Simulation summary

Ni3MnS4 (space group P-43m, No. 215) by HSE06 hybrid DFT => average DOS within approximately ±0.2 eV of the Fermi level 0.288 states/eV per atom
RbInBiH (space group P3m1) by optB88-vdW => ΔHf -0.34 eV atom⁻¹
C22H32Te4 (space group P-1, No. 2) by r2SCAN+D3(BJ) => crystal density 2.252 g/cm^3, average nearest-neighbor distance ⟨dNN⟩ 1.202 Å, a-axis length 5.897 Å, b 6.935 Å, length of lattice vector c 15.90 Å, average distance from the Te site to its 2 nearest neighbors 2.099 Å
Ag2SrGeSi (space group I4mm, No. 107) by DFT-LDA => theoretical energy band gap 0.00 eV
Al2GeO2 (space group I4/mmm, No. 139) by BLYP => theoretical energy band gap 0.00 eV
β-IrTi (space group Pm-3m, No. 221), at a pressure of 12 GPa by DFT (PBEsol) => V/N 14.0 A^3/atom [expt.: IrTi (P4/mmm) at ambient pressure: volume = 15.21 Å³/atom (diffraction)]
RuMo2Nb3 (space group Cmmm, No. 65), +0.75% (001) biaxial strain by DFT (PBEsol) => average DOS within approximately ±0.4 eV of the Fermi level 0.590 states/eV per atom, strain energy Es 2.347 meV/atom, average in-plane stress (tensile positive) 3.450 GPa
Sn2In3AlMn6Zr (space group P-6m2, No. 187), in the ferromagnetic phase by MS-PBEl => average DOS within approximately ±0.4 eV of the Fermi level 0.733 states/eV per atom, spin polarisation near the Fermi level -39.63 %, largest on-site spin moment 2.648 μB
SrPtGa2Sn (space group I4mm), at 10 GPa by r2SCAN meta-GGA => average DOS within approximately ±0.2 eV of the Fermi level 0.342 states/eV per atom
zinc-blende TiC by WC => V/N 12.9 A^3/atom [expt.: TiC (Fm-3m): volume = 10.13 Å³/atom (diffraction)]
Li14P2N6O3 (space group P-3, No. 147) by TPSS => direction-averaged hole mass mh (harmonic mean) 2.346 m₀
Mo3Al4 (space group I4/mmm) by HSE06 hybrid DFT => theoretical energy band gap 0.00 eV
GaCo2Nb2As (space group I-42d, No. 122) by r2SCAN meta-GGA => V/N 15.2 A^3/atom
high-pressure clinoenstatite (MgSiO3), [001], [010] shear strain component = +5.4% by GLLB-SC => theoretical smallest valence-to-conduction band gap at the same k-point 8.549 eV [expt.: unstrained MgSiO3 (enstatite, Pbca): band gap = 8.8 eV (300 K, normal-incidence specular reflectance)]
SnMnLi2Se4 (space group I-4, No. 82) by PET-OMat-S (machine-learned potential) => polycrystalline shear modulus in the Voigt-Reuss-Hill approximation 12.04 GPa, VRH-averaged elastic modulus E 31.91 GPa, ν (Hill average) 0.325, vL (polycrystal) 3.404 km s⁻¹, S-wave velocity of the polycrystalline material 1.733 km s⁻¹, ΘD (elastic) 195.0 K
BiInAu3Ni (space group P3m1, No. 156) by revTPSS => average DOS within approximately ±0.2 eV of the Fermi level 0.373 states/eV per atom
Ni4Pt (space group Immm, No. 71) by r2SCAN meta-GGA => ΔHf -0.04 eV atom⁻¹
Cu6GeWSe8 (space group F-43m) by PET-OMAD-S (machine-learned potential) => bulk modulus 54 GPa
PbO2 (space group I41/amd, No. 141) by HSE06 hybrid DFT => theoretical smallest valence-to-conduction band gap at the same k-point 1.341 eV
CoMnGe (space group P63/mmc, No. 194) by MACE-MPA-0 (machine-learned potential) => V/N 12.6 A^3/atom
Hf4TeSe3 (space group C2) by rSCAN => theoretical energy band gap 0.00 eV
Pt3Ir2Co5 (space group P3m1), +1.5% biaxial strain in the (0001) plane by PBEsol+DMFT => theoretical energy band gap 0.00 eV
ordered Ge6.5Si0.5C (space group Cm, No. 8), under uniaxial strain of -3% in the [001] direction by GFN1-xTB (tight binding) => theoretical energy band gap 0.00 eV
Pt5Au6 (space group Immm, No. 71) by DFT (PBEsol) => V/N 16.8 A^3/atom